DFT-r2SCAN run on copper selenophosphate [P-43m, no. 215] finished: volume = 20.5 Å³/atom; vs measured: Cu3PSe4 (Pmn21): volume = 20.45 Å³/atom (diffraction)
DFT-r2SCAN run on BeCN2 [I-4m2, no. 119], +3% biaxial strain in the (001) plane finished: volume = 9.9 Å³/atom
DFT-r2SCAN run on Sr2ZnSbBi [Pmmn] (remark: doubtful: the gap is so narrow that the bands may be crossed or inverted) finished: calculated band gap = 0.07 eV
HISS run on PbCdSSe [P63mc, no. 186] finished: calculated smallest direct gap = 2.126 eV, hole mass (harmonic mean over directions) = 0.753 m_e
DFT-PBEsol run on γ-TaNO, -1.6% biaxial strain in the (001) plane finished: static dielectric constant = 32.1
rVV10 run on ruthenium diselenide [C2/m, no. 12], +3.6% shear strain between [001] and [010] (remark: without LO-TO splitting) finished: highest zone-center phonon frequency = 297 cm-1
N12 run on AgCdIrH6 [F-43m] finished: mean electron effective mass = 0.60 m_e
DFT-r2SCAN run on monoclinic aluminum niobate [C2/m, no. 12] finished: density = 4.329 g/cm³, mean distance to the nearest neighbour = 1.859 Å, lattice constant a = 12.13 Å, lattice constant b = 3.767 Å, lattice constant c = 6.482 Å, β of the conventional cell = 107.8 °; vs measured: a = 12.156, b = 3.735, c = 6.489 Å (X-ray powder diffraction, on the paper's own axes)